DFT results

Q: What does r2SCAN+rVV10 give for rhombohedral Nb₃VSe₈ (R3m, no. 160) (remark: the magnetic order is undecided)?
A: The largest atom-resolved magnetic moment is 1.49 μ_B, the saturation magnetic polarisation Js is 0.17 T, the magnitude of the spin polarization at the Fermi level is 58 % and the energy gain of the FM state over the most stable alternative spin configuration is 0.0 meV per magnetic atom.

Q: What does r2SCAN give for K2Ba3Nb2Re2O13 (C2/m)?
A: The largest atom-resolved magnetic moment is 1.13 μ_B, the saturation magnetic polarisation Js is 0.00 T and the energy gain of the FM state over the most stable alternative spin configuration is -41 meV per magnetic atom.

Q: What does r2SCAN give for MnPd4AlB2 (P-3m1)?
A: The largest atom-resolved magnetic moment is 4.22 μ_B, the saturation magnetic polarisation Js is 0.00 T, the magnitude of the spin polarization at the Fermi level is 0.00 % and the energy gain of the FM state over the most stable alternative spin configuration is -95 meV per magnetic atom.

Q: What does r2SCAN give for monoclinic Na₂Ca₄Ni₃ScO₁₂ (C2, no. 5)?
A: The largest atom-resolved magnetic moment is 0.83 μ_B and the saturation magnetic polarisation Js is 0.05 T.

Q: What does r2SCAN give for rhombohedral MnIr₄AlB₂ (R-3m, no. 166)?
A: The largest atom-resolved magnetic moment is 3.76 μ_B, the saturation magnetic polarisation Js is 0.00 T, the magnitude of the spin polarization at the Fermi level is 0.00 % and the energy gain of the FM state over the most stable alternative spin configuration is -108 meV per magnetic atom.

Task: estimate the r2SCAN result for orthorhombic YMn₂AlC (Cmcm, no. 63).
Answer: largest atom-resolved magnetic moment 2.44 μ_B, saturation magnetic polarisation Js 0.00 T, magnitude of the spin polarization at the Fermi level 0.00 % and energy gain of the FM state over the most stable alternative spin configuration -99 meV per magnetic atom

Q: What does r2SCAN give for orthorhombic RbFeO₂ (rubidium ferrite) (Pna2₁, no. 33)?
A: The largest atom-resolved magnetic moment is 3.48 μ_B, the saturation magnetic polarisation Js is 0.00 T and the energy gain of the FM state over the most stable alternative spin configuration is -475.9 meV per magnetic atom.
Measurements on RbFeO2 (Pbca) find an ordered moment of 3.925 μB (for Fe, neutron powder diffraction).

Task: estimate the r2SCAN result for tetragonal Zr₂VB₂ (P4/mbm, no. 127).
Answer: largest atom-resolved magnetic moment 2.01 μ_B, saturation magnetic polarisation Js 0.00 T, magnitude of the spin polarization at the Fermi level 0.00 % and energy gain of the FM state over the most stable alternative spin configuration -83 meV per magnetic atom

Q: What does r2SCAN give for trigonal Mn₃As₂ (P-3m1, no. 164)?
A: The largest atom-resolved magnetic moment is 4.30 μ_B, the saturation magnetic polarisation Js is 0.00 T, the magnitude of the spin polarization at the Fermi level is 0.00 % and the energy gain of the FM state over the most stable alternative spin configuration is -333.9 meV per magnetic atom.
In the lab, Mn3As2 (C2/m) shows an ordered moment of 4.48 μB (for Mn, give or take 0.13, the largest of four Mn sites, at 3 K, by neutron diffraction, on a powder) and a saturation moment per atom of 0.1938 μB (magnetometry).

Task: estimate the r2SCAN result for V3O4 (I41/amd).
Answer: largest atom-resolved magnetic moment 1.75 μ_B

Q: What does r2SCAN+rVV10 give for monoclinic FeCN₃H₆S₂ (C2/c, no. 15)?
A: The largest atom-resolved magnetic moment is 3.29 μ_B, the saturation magnetic polarisation Js is 0.00 T and the energy gain of the FM state over the most stable alternative spin configuration is -567 meV per magnetic atom.

Task: estimate the r2SCAN result for triclinic Nb₃Cr₂In (P-1, no. 2).
Answer: largest atom-resolved magnetic moment 2.50 μ_B, saturation magnetic polarisation Js 0.00 T and magnitude of the spin polarization at the Fermi level 0.00 %